Calculated properties

Ba2Fe2OS2F2 (#139) (carriers: holes) was studied in hybrid DFT (HSE06) (remark: or more, without spin-orbit coupling), where its hole mass in HSE06, in the heaviest direction equals 50 mₑ.
K2Cu2ThSe4 (#12) was studied in hybrid DFT (HSE06), where its computed band gap equals 1.61 eV.
titanium(IV) oxysulfate (#15) was studied in r2SCAN+rVV10, where its volume equals 11.8 Å³/atom. Experimentally, TiO(SO4) (Pnma) has a volume of 12.95 Å³/atom (298 K, diffraction).
Rb3AgSi4 (#59) was studied in DFT (r2SCAN), where its net moment equals 0.00 μB/atom.
Pb3As2Te2S4 (#166) was studied in hybrid DFT (HSE06), where its computed least direct gap equals 0.61 eV.
Within DFT (r2SCAN), CaTiF5 (#15) is found to have a density of 2.92 g/cm³, an energy above competing phases of 2 meV/atom and a cohesive energy of 5.50 eV/atom.
CsSnS3 (P-1) was studied in r2SCAN+rVV10, where its density equals 3.83 g/cm³, its energy above competing phases equals -13 meV/atom and its cohesive energy equals 3.55 eV/atom. In experiments on CsSnS3 (P-1), the density is 3.78 g/cm³ (triclinic, single crystal, X-ray density).
LaTa2Ge2 (#139) was studied in DFT (r2SCAN), where its volume equals 20.7 Å³/atom.
CrIr5 (#65) was studied in DFT (r2SCAN), where its largest atomic moment equals 2.27 μB, its magnetisation equals 0.15 T, its size of the spin polarisation at Fermi level equals 28 % and its lead of parallel spins over the best other order equals 38 meV per magnetic atom.
ScFeGa3 (Pm-3m) was studied in DFT (r2SCAN), where its density equals 6.61 g/cm³, its energy above competing phases equals 45 meV/atom, its cohesive energy equals 3.84 eV/atom and its states at Fermi level equals 0.40 per eV per atom.
Within evGW0, Mg4ZnO5 (#12) is found to have a computed band gap of 6.84 eV.
Within the study of doping limits (r2SCAN, against HSE06's band edges), Bi2Mg4O9 (#165) is found to have a n-type doping limit below the conduction-band bottom of -0.60 eV and a p-type doping limit above the valence-band top of 1.41 eV.
Within DFT (r2SCAN), Sc5Pt2 (#72) is found to have a net moment of 0.00 μB/atom.
The (102) surface of InAs2Te (P4/mmm) was studied in r2SCAN+rVV10 (remark: perhaps lowered by a distortion), where its surface energy equals 0.20 J/m2.
Ho3GaS6 (Cmc21) was studied in DFT (r2SCAN) (remark: 4f moments left out), where its net moment equals 0.00 μB/atom.
Within DFT (r2SCAN), Ca2NiOsO6 (P21/c) is found to have a net moment of 0.00 μB/atom. Measurements on it find a saturation moment per atom of 0.048 μB (powder, 5 K, SQUID hysteresis loop to 5 T).